First-principles data

Crystal & Space group & Theory & Remark & Atomic volume [Å3/atom] & lab value \\
\hline
Au2SiTe4 & I-42m & PET-OMat-S (machine-learned potential) & - & 30.9 & - \\
WMoIrAg & Pmma, orthorhombic & r2SCAN & - & 15.3 & - \\
Cd$_2$HgSeTe$_2$ & Cmc2$_1$, orthorhombic & r2SCAN & - & 33.2 & - \\
NiAg7 & Fmmm & PBEsol & - & 15.8 & - \\
PtB & P$\bar{3}$m1, trigonal & PBEsol & - & 11.4 & PtB (P63/mmc): volume = 9.91 Å³/atom (diffraction) \\
Zr$_4$PtGa & I422, tetragonal & PBEsol & - & 19.7 & - \\
Sn6PbGeSi4 & C222 & r2SCAN+rVV10 & - & 28.9 & - \\
Mg2CdZnSe4 & Cm & MACE-MPA-0 (machine-learned potential) & - & 27.0 & - \\
VMnCoPt & P$\bar{1}$, triclinic & PBEsol & doubtful & 12.1 & - \\
PtAg$_2$Cu$_4$ & R3m, rhombohedral & EAM (force field) & - & 13.9 & - \\
Sc$_4$FeTe & C2/c, monoclinic & MACE-MPA-0 (machine-learned potential) & - & 22.2 & - \\
V$_3$Co$_5$ & Cmmm, orthorhombic & PET-OMat-S (machine-learned potential) & - & 11.3 & - \\
SrAg$_2$GaSn & Imm2, orthorhombic & r2SCAN & - & 23.5 & - \\
Nb$_4$CrSi$_3$ & I4/mcm, tetragonal & PET-OMat-S (machine-learned potential) & - & 15.3 & - \\
wolframite-type GaTaO$_4$ & P2/c, monoclinic & PBEsol & - & 10.6 & - \\
Mo$_2$SSe$_2$Te & C2/m, monoclinic & PET-MAD-S 1.6+D3(BJ) (machine-learned potential) & - & 21.3 & - \\